Calculated properties

We ran GW (G0W0@HSE06) on SnGaAuSe₄ (space group I4̄, no. 82) and found that its computed smallest direct gap is 1.579 eV.
We ran PBEsol on Al₃In₄Sb₄As₃ (space group Imm2, no. 44) (in the unit cell of Ga₄Al₃Sb₄As₃) and found that its computed smallest direct gap is 0.624 eV.
When CAl4Cl6O (space group R3m) is calculated with LDA, the computed smallest direct gap is 2.335 eV.
We ran SOGGA on C₄₆H₂₆Br₆N₈O₁₂ (space group P1̄, no. 2) (pressure: 2 GPa) and found that its computed smallest direct gap is 1.253 eV.
We ran LAK on NbInBa₂O₆ (space group Fm3̄m, no. 225) and found that its computed smallest direct gap is 4.312 eV.
When Hg₃BeS₄ (space group P4̄3m, no. 215) is calculated with HSE06, the computed smallest direct gap is 1.529 eV and the harmonic mean of the directional hole effective masses is 0.861 m0.
When BaSb₂O₆ (space group C2/c, no. 15) is calculated with HSE06, the computed smallest direct gap is 4.170 eV.
We ran rVV10 on C₁₀H₁₆N₂S₂ (space group P1̄, no. 2) (pressure: 1 GPa) and found that its computed smallest direct gap is 2.489 eV.
Experiment gives unstrained CuScO2 (3-layer polytype, R-3m) an optical gap of 3.88 eV (powder, UV-vis absorption spectra). When 2H-CuScO₂ (space group P6₃/mmc, no. 194) (uniaxial [0001] strain of +1.5%, laterally clamped) is calculated with r2SCAN, the computed smallest direct gap is 2.599 eV.
We ran MN12-SX on Cs2HgPo2 (space group C2/m) and found that its computed smallest direct gap is 1.537 eV.
In the lab, unstrained PbS (rocksalt, Fm-3m) shows a smallest direct gap of 0.41 eV (300 K). We ran mBJ on PbS (space group Amm2, no. 38) ((001) biaxial strain, ε = +1.5%) and found that its computed smallest direct gap is 1.425 eV.
We ran BEEF-vdW on CoPbNaH₆ (space group F4̄3m, no. 216) and found that its computed smallest direct gap is 1.496 eV.
When AgNa₂RbO₂ (space group I4/mmm, no. 139) (in the unit cell of CsNa₂AgO₂) is calculated with HSE06, the computed smallest direct gap is 3.584 eV.
We ran HSE06 on ordered Ge₁.₂₅Si₁.₇₅C (space group Pm, no. 6) (remark: doubtful) and found that its computed smallest direct gap is 0.454 eV.
In the lab, Cd0.6Zn0.4Te (alloy, F-43m) shows a band gap of 1.84 eV (film, 4.5 K, exciton photoluminescence plus binding energy). When ordered Cd₀.₆Zn₀.₄Te (space group I4̄m2, no. 119) is calculated with HSE06, the computed smallest direct gap is 1.815 eV.
When PbBeNa₂P₂ (space group P3m1, no. 156) ((0001) biaxial strain, ε = -2%) is calculated with HSE06, the computed smallest direct gap is 0.986 eV, the strain energy Es is 8.246 meV per atom and the mean in-plane normal stress in the tension-positive convention is -2.996 GPa.
When SnHfS₄ (space group C2/m, no. 12) ((100) biaxial strain, ε = -3%) is calculated with rev-vdW-DF2 (remark: doubtful: the gap is so narrow that the bands may be crossed or inverted), the computed smallest direct gap is 0.830 eV.
When C₂₄H₁₈N₆ (space group P1̄, no. 2) is calculated with HSEsol, the computed smallest direct gap is 0.499 eV.
When Hg₃PbSeTe₃ (space group Pmm2, no. 25) is calculated with PBEsol, the computed smallest direct gap is 0.795 eV.
We ran vdW-DF on Zn₅Mg₂O₇ (space group Imm2, no. 44) (Imm2-ordered, unlike-pair fraction 43%) and found that its computed smallest direct gap is 1.455 eV.
We ran HSE06 on Sr₂GeO₂Te₂ (space group C2/m, no. 12) and found that its computed smallest direct gap is 1.391 eV.
When IrBO3 (space group R-3c) is calculated with HSE06, the computed smallest direct gap is 3.569 eV and the median energy of optical transitions is 9.883 eV.
We ran r²SCANh on Sn₄Pb₄Se₂Te₃S₃ (space group Pm, no. 6) (remark: doubtful) and found that its computed smallest direct gap is 0.507 eV.
We ran HSE06+D3 on C₄H₁₀N₄O₂ (space group P2₁/c, no. 14) and found that its computed smallest direct gap is 5.905 eV.
We ran HSE06 on In₂Al₃As₃Bi₂ (space group Imm2, no. 44) and found that its computed smallest direct gap is 0.220 eV.
We ran M06-SX on Bi₂Pb₂KRb (space group P3m1, no. 156) and found that its computed smallest direct gap is 0.536 eV.
When B₆PBi₃Sb₂ (space group P3m1, no. 156) is calculated with HSEsol, the computed smallest direct gap is 0.466 eV.
When SnZnCu₂S₂Se₂ (space group C2, no. 5) is calculated with GAM (remark: doubtful: the gap is so narrow that the bands may be crossed or inverted), the computed smallest direct gap is 0.087 eV.
We ran HSE06 on Pb₂Cd₂SSe₂Te (space group Amm2, no. 38) and found that its computed smallest direct gap is 1.605 eV.
We ran TASK on ZnPb₂STe₂ (space group I4/mmm, no. 139) (in the unit cell of Pb₂CdSTe₂) and found that its computed smallest direct gap is 1.949 eV.
When ordered Cd₀.₂₅Hg₀.₇₅Te (space group I4̄2m, no. 121) ((100) biaxial strain, ε = -1%) is calculated with HISS+SOC, the computed smallest direct gap is 0.342 eV, the strain energy Es is 1.240 meV per atom and the mean in-plane normal stress in the tension-positive convention is -0.545 GPa.
When CdTiWO6 (space group P-31c) is calculated with r2SCAN, the computed smallest direct gap is 3.120 eV.